DFT results

PET-OMat-S (machine-learned potential) gives NiCu<sub>5</sub> [P4/mmm] (ε = +1% along [100], all other strain components zero) an E<sub>strain</sub> of 0.866 meV per atom and an applied uniaxial stress (σ > 0 for tension) of 2.337 GPa. LAK gives SnSiC<sub>2</sub> [P-4m2] a computed energy gap of 1.8 eV. r²SCAN+rVV10 gives InBiGaAlSb<sub>4</sub> [Ama2] (remark: doubtful: it includes the strain energy of another functional's geometry) a ΔE vs. I-4 order of -0.967 meV per atom. GGA-PBE predicts that Sc<sub>6</sub>InN<sub>7</sub> [Immm] (uniaxial [010] strain of -1.5%) has an a of 3.232 Å, a cell length b of 4.478 Å, a unit cell dimension c of 22.57 Å, a crystal density of 4.906 g/cc, an average nearest-neighbor distance of 2.235 Å and a minimum first-shell coordination distance d<sub>min</sub> of In of 2.239 Å. SevenNet-l3i5 (machine-learned potential) predicts that Ca<sub>2</sub>TaPbO<sub>6</sub> [P4/mmm] (under 2.5 GPa) has an atomic volume of 15 Å^3/atom. GGA-PBE gives MgHfTa<sub>2</sub>O<sub>8</sub> [P2] an atomic volume of 12 Å^3/atom. PBE+U predicts that MnNiGeO<sub>4</sub> [Imma] has a magnetization M of 0.0 μ_B/atom. DFT-LDA predicts that L12 Pt<sub>3</sub>Fe [Pm-3m] (remark: not the ground state) has a DOS within ~0.2 eV of E<sub>F</sub> of 1.245 states/eV per atom, an electron spin polarization in an energy window around E<sub>F</sub> of -37.65 % and a maximum atom-resolved spin moment of 3.002 μ_B. In the lab, Pt3Fe (Pm-3m) shows an ordered moment of 3.3 μB (for Fe, neutron diffraction). DFT-LDA gives Hg<sub>2</sub>Zn<sub>4</sub>Se<sub>5</sub>Te [P3m1] (remark: doubtful: it includes the strain energy of another functional's geometry) a formation energy per atom of -0.3 eV/atom. PET-OMat-S (machine-learned potential) gives Ca<sub>3</sub>Ag<sub>3</sub>AsP<sub>2</sub> [P3] a K<sub>0</sub> of 64 GPa. GGA-PBEsol gives KNbO3 [P4mm] (remark: without LO-TO splitting) a highest phonon wavenumber at q = 0 (without LO–TO splitting) of 584 1/cm. In experiments on KNbO3 (orthorhombic perovskite, Amm2), the highest zone-centre phonon is 601 cm⁻¹ (ceramic, Raman). GGA-PBE gives Sc<sub>2</sub>GeSiO<sub>7</sub> [Cm] an atomic volume of 12 Å^3/atom. GGA-PBE predicts that Lu<sub>4</sub>S<sub>5</sub>O [Cm] has an electron effective mass m* of 0.47 m_0. GGA-PBEsol predicts that SiGe [P63/mmc] has a v<sub>L</sub> (polycrystal) of 5.002 km/s, a transverse acoustic velocity v<sub>T</sub> in polycrystalline form of 2.434 km/s and an elastic Debye temperature θ<sub>D</sub> of 312.8 K. r2SCAN meta-GGA gives CoAuNi<sub>2</sub>Ge<sub>4</sub> [Pm] a computed energy gap of 0.0 eV. r²SCAN+D3(BJ) gives Hf<sub>4</sub>PtS<sub>2</sub>Se<sub>8</sub> [P3m1] an atomic volume of 24 Å^3/atom. rigid-ion Morse (force field) gives BaSr<sub>2</sub>O<sub>3</sub> [P-3m1] (uniaxial [0001] strain of -3%) an E<sub>strain</sub> of 3.177 meV per atom and an applied uniaxial stress (σ > 0 for tension) of -1.780 GPa. HSEsol gives SnSi<sub>5</sub>C<sub>6</sub> [P3m1] (ε = -4.5% along [0001], all other strain components zero) a computed direct band gap of 3.210 eV. PBE0@PBE predicts that alpha-CsCl [Pm-3m] has a computed energy gap of 7.1 eV. In the lab, CsCl (Pm-3m) shows a band gap of 8.3 eV. DFT-LDA gives a two-dimensional (2D) nanosheet of InSe (isotropic in-plane strain of +2%) an E<sub>strain</sub> of 4.615 meV per atom and an average in-plane stress σ<sub>2D</sub> (+ tensile, − compressive) of 0.676 N/m. GGA-PBE predicts that a two-dimensional (2D) nanosheet of W<sub>2</sub>S<sub>3</sub>Se (isotropic in-plane strain of +2%) has an average nearest-neighbor distance of 2.452 Å, a thickness between the outermost atoms of 3.258 Å, a minimum first-shell coordination distance d<sub>min</sub> of S of 2.424 Å and a largest S–ligand distance in the first coordination shell of 2.441 Å. PET-OMAD-S (machine-learned potential) predicts that PbSi<sub>5</sub>Ge<sub>6</sub> [P3m1] (uniaxial [0001] strain of +3%) has an atomic volume of 23 Å^3/atom. MACE-MPA-0 (machine-learned potential) gives Ti<sub>5</sub>CN<sub>4</sub> [C2/m] ((001) in-plane biaxial strain of -1%) an E<sub>strain</sub> of 3.680 meV per atom and an avg. in-plane stress (+ = tension) of -6.244 GPa. revPBE predicts that PdPtTe2 [P-3m1] has a DOS within ~0.2 eV of E<sub>F</sub> of 0.505 states/eV per atom. GGA-PBE predicts that ScAlN<sub>2</sub> [P3m1] (lattice fixed to that of InAlN<sub>2</sub>) has a lowest zone-center optical phonon frequency (negative if imaginary) of 186.0 1/cm, an ε<sub>∞</sub> (isotropic average) of 5.935, a long-wavelength index of refraction (isotropic average) of 2.436 and a birefringence (n<sub>e</sub> − n<sub>o</sub>) of -0.023. PET-OMat-S (machine-learned potential) predicts that TaSbO<sub>5</sub> [Pm] has a K<sub>0</sub> of 177 GPa. GGA-PBE gives Hf<sub>2</sub>GeSiO<sub>8</sub> [I-4] ((100) in-plane biaxial strain of +2%) (remark: doubtful) an E<sub>strain</sub> of 8.756 meV per atom. PET-OMat-S (machine-learned potential) predicts that Au<sub>3</sub>CuNi<sub>2</sub>Sn<sub>2</sub> [Amm2] has an atomic volume of 17 Å^3/atom. EAM (force field) predicts that NiAl2 [Fm-3m] (on the lattice of AuAl2) has an elastic stiffness coefficient c<sub>11</sub> of 29.86 GPa, an elastic stiffness coefficient c<sub>12</sub> of 37.74 GPa and an elastic stiffness coefficient c<sub>44</sub> of -21.27 GPa. GGA-PBEsol gives Pb<sub>2</sub>HfTiO<sub>6</sub> [Pmm2] (uniaxial [010] strain of -1%) an atomic volume of 13 Å^3/atom. non-SCC DFTB (tight binding) gives rock-salt SiC ((001) plane strained biaxially by +3%, remaining dimensions unchanged) an E<sub>strain</sub> of 85.71 meV per atom and an avg. in-plane stress (+ = tension) of 36.06 GPa. DFT-LDA gives ZrMoO<sub>5</sub> [Pm] ((010) in-plane biaxial strain of +2%) a reciprocal of the direction-averaged inverse hole effective mass of 1.817 m_0, an E<sub>strain</sub> of 10.56 meV per atom and an avg. in-plane stress (+ = tension) of 6.268 GPa.